DFT results

Within r2SCAN meta-GGA, Si7C (No. 215) is found to have a ΔH_f of 0.19 eV per atom.

Be4CdTe5 (No. 119) was studied in HSE06 hybrid DFT, where its calculated energy band gap equals 2.48 eV.

2H-molybdenum(IV) telluride (start: r²SCAN) was studied in G0W0 from r²SCAN, where its minimum direct G0W0 band gap (r2SCAN starting point) equals 1.28 eV and its difference between the direct and fundamental band gaps (G0W0 from r2SCAN) equals 0.22 eV. As measured, MoTe2 (P63/mmc) has a smallest direct gap of 1.06 eV (roughly, as the A exciton's energy, at an unstated temperature, by spectroscopic ellipsometry, on exfoliated multilayer flakes).

Within r²SCAN+rVV10, Sn2Cd2Sb3P (No. 5) is found to have a ΔH_f of -0.06 eV per atom.